Q: What does AM05 give for SnGe (P63/mmc) (remark: doubtful: it relaxed to a cell whose proportions differ from the given one's by over 8%)?
A: The E_form is 0.17 eV atom⁻¹.

Q: What does LAK give for a two-dimensional crystal of ordered W0.25Mo0.75S0.25Se1.75 (remark: doubtful)?
A: The EA is 4.13 eV.

Task: estimate the DFT (PBEsol) result for cubic BaO3Zr (#221).
Answer: V/N 14.9 Å3/atom
In the lab, BaO3Zr (Pm-3m) shows a volume of 14.73 Å³/atom (diffraction).

Task: estimate the DFT (PBE) result for BaO9Ru3Sr2 (#65) (ε_biax = -1.5% in the (100) plane).
Answer: unit-cell edge length a 5.709 angstrom, lattice constant b 16.65 angstrom, lattice parameter c 3.943 angstrom, volumetric mass density 6.731 g/cc, ⟨d_NN⟩ 2.132 angstrom and minimum distance from Sr to its nearest neighbors 2.690 angstrom

Task: estimate the DFT (PBE) result for CrO6Sr2Ti (#123) (ε_biax = -1.5% in the (001) plane).
Answer: V/N 11.6 Å3/atom

Q: What does DFT (PBEsol) give for FePt2Co (P4/mmm)?
A: The net magnetic moment μ is 1.37 Bohr magnetons per atom.

Task: estimate the WC result for tetragonal FeTe (P4/nmm).
Answer: net magnetic moment μ 0.98 Bohr magnetons per atom

Q: What does PBE+D3(BJ) give for In2Ga2Se3Te (P3m1) (+1.12% shear strain between [11-20] and [1-100])?
A: The energy relative to the unstrained structure is 0.168 meV/atom and the shear stress is 0.227 GPa.